Calculated properties

K2Hf3Se6 (P-31m) | r2SCAN | volume 27.3 Å³ per atom
Bi8PdSi7O28 (P1) | HSE06 | computed band gap 1.17 eV
O7Sc2Ti2 (No. 227) | r2SCAN | shear modulus 107 GPa | Young's modulus 275 GPa
forsterite (Mg2SiO4) (Pnma), Al on Si's site | the study of a defect (r2SCAN, against HSE06's band edges, with one trapped carrier's self-interaction removed) | defect's formation energy in mid-gap, under the growth that favours it 0.37 eV
GaNb2Ni3 (No. 194), (0001)-oriented surface | r2SCAN (remark: on (0001), with the saddle 0.59 eV below the gas) | barrier to splitting gaseous H2S in r2SCAN 0.00 eV
RuSi3Zr3 (No. 62) | r2SCAN | volume 17.0 Å³ per atom
BiIn3S4 (No. 9), Zn interstitial defect | a hydrogen-like model (on r2SCAN+rVV10's band mass) (remark: a hydrogen-like estimate) | defect's deepest level, from the nearer band edge 0.04 eV
CoMgO7P2 (No. 5) | r2SCAN+U | volume 10.7 Å³ per atom
BaCu2Pd3 (No. 191) | PBEsol | shear modulus 50 GPa | Young's modulus 131 GPa
CGa2Ti6 (No. 123), (001)-oriented surface | the study of adsorption in HSE06 (starting from r2SCAN's structures) | adsorption energy of H by HSE06 -1.21 eV
Ga4TeSe3 (P63mc) | HSE06 | computed least direct gap 1.49 eV | computed band gap with spin-orbit coupling 1.16 eV
MoTi3V (No. 11), (10-3)-oriented surface | r2SCAN | work function 4.48 eV
Ca3Cl8In2 (No. 12) | r2SCAN+rVV10 | density 2.58 g/cm³ | energy above competing phases 48 meV/atom | cohesive energy 3.92 eV/atom
Al2O4Zn spinel (No. 227) | G0W0 with spin-orbit coupling | computed band gap 7.26 eV
FeMn3 (No. 47), (012)-oriented surface | r2SCAN | work function 4.46 eV
Mo2O3 (No. 167), (10-17)-oriented surface | r2SCAN | surface energy 2.44 J/m²
BiLiO12P4 (No. 15) | HSE06 | computed least direct gap 6.91 eV | computed band gap with spin-orbit coupling 5.55 eV | density 3.82 g/cm³ | energy above competing phases -18 meV/atom
B3Na (No. 127) | an optimally tuned hybrid | computed band gap 2.00 eV
BeHSbSr (No. 129) | r2SCAN+rVV10 | volume 19.5 Å³ per atom
Bi4Sb3Te (No. 6) | r2SCAN+rVV10 | density 8.47 g/cm³ | energy above competing phases 53 meV/atom | cohesive energy 2.65 eV/atom | states at Fermi level 0.51 per eV per atom
CaInNSr (No. 63) | HSE06 | computed band gap 0.00 eV
ZnIn2SnO6 (Ibca), gap: HSE06, wavelength: 589, thickness: 500 | r2SCAN with independent particles and HSE06's gap, where absorption reaches 1 per μm (remark: 1.00 eV above the gap) | photon energy at which absorption reaches 1 per μm 3.65 eV
cubic perovskite HfO3Pb | HSE06 | volume 14.1 Å³ per atom [experimental value: HfO3Pb (Pbam): volume = 13.97 Å³/atom (diffraction)]
Fe8Ni (C2/m) | r2SCAN | net magnetic moment 2.47 μB per atom
In2S2Te (No. 109) | r2SCAN+rVV10 | volume 31.0 Å³ per atom
N5Y4Zr (No. 139), (001)-oriented surface | r2SCAN | surface energy 1.12 J/m²
I5Nd3Se2 (No. 62), (010)-oriented surface | r2SCAN+rVV10 | surface energy 0.20 J/m²
InS (Pnnm) | HSE06 | computed least direct gap 2.55 eV | computed band gap with spin-orbit coupling 2.20 eV [experimental value: smallest direct gap = 2.44 eV (single crystal, 300 K, optical measurements), band gap = 2.07 eV (β, orthorhombic, indirect)]
Y3Fe2Ru4 (P-1) | r2SCAN | density 8.30 g/cm³ | energy above competing phases 0 meV/atom | cohesive energy 5.46 eV/atom | states at Fermi level 0.82 per eV per atom
B3CoMn (No. 63), (131)-oriented surface | RPBE | adsorption energy of H by RPBE -0.289 eV | adsorption energy of CO by RPBE -1.33 eV | adsorption energy of H less that of CO by RPBE 1.04 eV
Ca3MoO6 (P21/c) | r2SCAN+rVV10 | computed band gap 2.78 eV
Ag8AsHf4O32P7 (No. 1) | r2SCANh | formation energy -2.22 eV per atom